First-principles data

Crystal  Symmetry  Functional  Mean atomic volume [A^3/atom]  experiment
monoclinic Ba1 Ca1 Cl8  P2/m  r²SCAN+rVV10  28.5  -
rhombohedral P1 S1 Sc1 Zr1  R3m  r2SCAN meta-GGA  18.4  -
monoclinic Cr2 S1 Se2  C2/m  r2SCAN meta-GGA  19.6  -
HfCl4  P2/c  r²SCAN+rVV10  26.8  volume 27.35 Å³/atom (diffraction)
orthorhombic Ga2 I4 Sr1  Cmcm  r²SCAN+rVV10  36.1  -
hexagonal As1 Ba2 Cu1 S1  P6<sub>3</sub>/mmc  r2SCAN meta-GGA  28.2  -
Gd3B2N4  Immm  r2SCAN meta-GGA  12.4  -
hexagonal Ca1 Zn2  P6<sub>3</sub>/mmc  r2SCAN meta-GGA  19.5  -